Calculated properties

[MACE-MPA-0+D3(BJ) (machine-learned potential)] Hf2Zr2S7Se in P3m1, -1% uniaxial strain parallel to [0001]: strain energy = 0.331 meV per atom, tension-positive uniaxial stress = -0.496 GPa
[HSE06] Mg2HfGa in P4/mmm (remark: without LO-TO splitting): ω_max(Γ) = 316 cm-1
[PBEsol] Ni-Fe-Al compound Ni4FeAl5 in P4/mmm: cell volume per atom = 12 Å^3/atom
[LDA] YGe3 in Cmcm, at 2 GPa: calculated E_gap = 0.0 eV
[PBEsol] Rh2NiCuAl4 in Amm2, at 10 GPa: cell volume per atom = 12 Å^3/atom
[HSE06] rubidium osmium bromide (RbOsBr6) in R-3m, at 1 GPa: calculated E_gap = 1.0 eV
[r²SCAN] ytterbium manganese antimonide (YbMnSb2) in P4/nmm, magnetic configuration: parallel: cell volume per atom = 24 Å^3/atom
[HSE06] K2PdF3I in Amm2: formation energy from the elements = -2.0 eV per atom
[r²SCAN] Cu3AsS4 in Pm: cell volume per atom = 18 Å^3/atom [expt.: Cu3AsS4 (Pmn21): volume = 18.27 Å³/atom (diffraction)]
[SevenNet-l3i5 (machine-learned potential)] Na-In compound NaIn3 in Pm-3m: polycrystalline P-wave velocity = 2.219 km s⁻¹, transverse acoustic velocity vT in polycrystalline form = 0.757 km s⁻¹, Debye temperature (elastic) = 86.07 K
[r²SCAN] L10 AuCu in P4/mmm: cell volume per atom = 15 Å^3/atom [expt.: volume = 14.39 Å³/atom (diffraction)]
[SCAN] chromium boride (CrB2) in R-3m: mean density of states in a window of roughly ±0.2 eV centred on EF = 0.357 states/eV per atom